PdPBr (No. 19) (-0.5% biaxial strain in the (100) plane) was studied in GGA-PBE, where its average volume per atom equals 21.7 A^3/atom. ReSeTe (No. 187) was studied in rev-vdW-DF2, where its average volume per atom equals 22.8 A^3/atom. hcp metallic lead was studied in GGA-PBE, where its average volume per atom equals 31.8 A^3/atom. As measured, Pb (P63/mmc) has a volume of 29.31 Å³/atom (diffraction). Within GGA-PBEsol, ScInAl2O6 (No. 164) is found to have an average volume per atom of 10.6 A^3/atom. Within PET-OMat-S (machine-learned potential), InPt (No. 221) is found to have an average volume per atom of 18.3 A^3/atom. Mn2AlAs3 (P-6m2) was studied in GGA-PBEsol, where its average volume per atom equals 16.5 A^3/atom. ordered VS0.5Se1.5 (No. 156) (-1% biaxial strain in the (0001) plane) was studied in PBE+D3(BJ), where its average volume per atom equals 18.3 A^3/atom. Within GFN1-xTB (tight binding), Ge3Sn (R3m) (-1.5% uniaxial strain along [11-20]) is found to have an average volume per atom of 26.0 A^3/atom.